Simulation summary

crystal & symmetry & system & functional & remark & result & experiment \\
\hline
Ni2CuSe6 & C2/m & +2% uniaxial strain along [010], other dimensions held & r2SCAN meta-GGA & doubtful: it relaxed to a cell whose proportions differ from the given one's by over 8% & density of states within about 0.2 eV of the Fermi level 0.444 states/eV per atom; energy relative to the unstrained cell 3.322 meV/atom; uniaxial stress, positive in tension 2.722 GPa & - \\
rhombohedral In₃Te₄ & R3̄m & -1.5% uniaxial strain along [0001] & r2SCAN meta-GGA & - & density of states within about 0.2 eV of the Fermi level 0.196 states/eV per atom & - \\
rhombohedral Bi₂Se₃ & R3̄m & at 2 GPa & r2SCAN meta-GGA & - & density of states within about 0.2 eV of the Fermi level 0.179 states/eV per atom & - \\
UOs2 & Fd-3m & - & r2SCAN meta-GGA & - & density of states within about 0.2 eV of the Fermi level 1.348 states/eV per atom; spin polarisation near the Fermi level 46.68 %; largest spin moment on one atom 2.001 μB & - \\
orthorhombic HfTiNi₂Si₂ & Amm2 & +3% biaxial strain in the (001) plane & DFT-LDA & doubtful: the average over energy may be far from the value at the Fermi level itself, and can even change the other way & density of states within about 0.2 eV of the Fermi level 0.657 states/eV per atom & - \\
tetragonal Ni₄AgAl₃ & P4/mmm & - & BLYP & - & density of states within about 0.2 eV of the Fermi level 0.525 states/eV per atom & - \\
tetragonal BaMg₄GeSi₂ & P4/mmm & - & DFT-LDA & - & density of states within about 0.2 eV of the Fermi level 0.197 states/eV per atom & - \\
FeGe2 & I4/mcm & +1.5% shear strain between [110] and [001] & DFT (PBEsol) & - & density of states within about 0.2 eV of the Fermi level 0.487 states/eV per atom; spin polarisation near the Fermi level -25.23 %; largest spin moment on one atom 1.168 μB; energy relative to the unstrained cell 0.601 meV/atom; shear stress 0.934 GPa & unstrained FeGe2 (I4/mcm): ordered moment 1.2 μB (for Fe) \\
cubic AlYAg₂ & Fm3̄m & - & r2SCAN meta-GGA & - & density of states within about 0.2 eV of the Fermi level 0.343 states/eV per atom; mean Fermi velocity 7.204 10⁵ m/s; shear modulus (Hill average) 21.57 GPa; Young's modulus (Hill average) 60.02 GPa; elastic constant C11 112.4 GPa; elastic constant C12 81.88 GPa & - \\
tetragonal CaRuC & P4/nmm & - & v2-sregTM & - & density of states within about 0.2 eV of the Fermi level 0.441 states/eV per atom & - \\
TaW6Co & P4/mmm & on the lattice of TaW6Mo & r2SCAN meta-GGA & - & density of states within about 0.2 eV of the Fermi level 0.500 states/eV per atom; spin polarisation near the Fermi level 8.76 %; largest spin moment on one atom 1.836 μB & - \\
Mn2Co4AlSi & R-3m & - & HSE06 hybrid DFT & - & density of states within about 0.2 eV of the Fermi level 0.447 states/eV per atom; spin polarisation near the Fermi level -40.54 %; largest spin moment on one atom 3.696 μB & - \\
monoclinic P₂Te₃ & C2/m & - & r²SCAN+D3(BJ) & - & density of states within about 0.2 eV of the Fermi level 0.089 states/eV per atom; shear modulus (Hill average) 22.92 GPa; Young's modulus (Hill average) 56.59 GPa; Poisson's ratio (Hill average) 0.235 & - \\
orthorhombic Hf₃TiCr₂Si₄ & Amm2 & +2% uniaxial strain along [100], other dimensions held & r²SCAN+SOC & - & density of states within about 0.2 eV of the Fermi level 0.486 states/eV per atom & - \\
trigonal HfV₂SiC₄ & P3m1 & at 4 GPa & TPSS & - & density of states within about 0.2 eV of the Fermi level 0.615 states/eV per atom & - \\
ScAgGa & P-6m2 & - & revTPSS & - & density of states within about 0.2 eV of the Fermi level 0.699 states/eV per atom; mean Fermi velocity 4.545 10⁵ m/s & - \\